{"compound": "NaVSi₂O₆ pyroxene", "method": "BEEF-vdW", "theoretical smallest direct band-gap energy Eg,dir [eV]": 0.46}
{"compound": "AgBiP₂Se₆", "space_group": "R3̄", "experiment": "smallest direct gap = 1.67 eV (20 K, micro-thermoreflectance)", "method": "r²SCAN, corrected for spin-orbit coupling", "theoretical smallest direct band-gap energy Eg,dir [eV]": 1.43}
{"compound": "cristobalite-like boron orthophosphate", "system": "single point on the r2SCAN geometry", "method": "QSGW with the vertex", "theoretical smallest direct band-gap energy Eg,dir [eV]": 12.03}
{"compound": "neodymium sesquitelluride", "space_group": "Pnma", "experiment": "Nd2Te3 (Th3P4 type, I-43d): band gap = 0.6 eV", "method": "r²SCAN+rVV10", "remark": "4f levels left out", "theoretical smallest direct band-gap energy Eg,dir [eV]": 0.14}
{"compound": "carlinite (thallous sulfide)", "experiment": "band gap = 1.12 eV (anti-CdI2-type superstructure, optical absorption)", "method": "DFT-PBE", "theoretical smallest direct band-gap energy Eg,dir [eV]": 1.07}
{"compound": "barium boride", "space_group": "Pm3̄m", "method": "PBE0", "theoretical smallest direct band-gap energy Eg,dir [eV]": 1.04}
{"compound": "zircon-type yttrium chromate(V)", "method": "r²SCANh", "theoretical smallest direct band-gap energy Eg,dir [eV]": 1.59}
{"compound": "CsCdInTe3", "space_group": "C2/c", "experiment": "band gap = 1.78 eV (monoclinic)", "method": "r²SCANh", "theoretical smallest direct band-gap energy Eg,dir [eV]": 2.20}